Computed values

When Ce2HfO6 in P-3m1 is calculated with DFT-r2SCAN, the mean atomic volume is 12.4 A^3/atom.
We ran DFT-PBEsol on Ag2MgSe4Te in P2/m and found that its mean atomic volume is 21.6 A^3/atom.
When C7H5P in Pc is calculated with HSE06+D3, the mean atomic volume is 12.5 A^3/atom.
We ran HISS on AuPd3Y2 in P4mm (+0.5% uniaxial strain along [100]) and found that its mean atomic volume is 19.7 A^3/atom.
We ran DFT-HSE06 on LiAlO2 in P63/mmc (at 8 GPa) and found that its mean atomic volume is 9.2 A^3/atom. As measured, LiAlO2 (P41212) at ambient pressure has a volume of 10.43 Å³/atom (345 K, diffraction).
We ran DFT-r2SCAN on AuPtSr2Zn12 in I4/mmm and found that its mean atomic volume is 19.2 A^3/atom.
We ran N12 on BeNa2P2Sn in P3m1 and found that its mean atomic volume is 20.6 A^3/atom.
We ran DFT-PBEsol on GaN4 in C2/m and found that its mean atomic volume is 9.4 A^3/atom.
When hexagonal WSi2 in P6222 is calculated with DFT (LDA), the mean atomic volume is 13.1 A^3/atom. Experiment gives WSi2 (I4/mmm) a volume of 13.48 Å³/atom (diffraction).
We ran DFT-PBEsol on rhombohedral BiAlO3 in R3c (+2.4% uniaxial strain along [11-20]) and found that its mean atomic volume is 11.1 A^3/atom.
When InPt7 in Fm-3m is calculated with BLYP, the mean atomic volume is 17.1 A^3/atom.
We ran DFT (LDA) on wurtzite InAs in P63mc (-0.8% biaxial strain in the (10-10) plane) and found that its mean atomic volume is 27.2 A^3/atom. In experiments on unstrained InAs (F-43m), the volume is 27.79 Å³/atom (diffraction).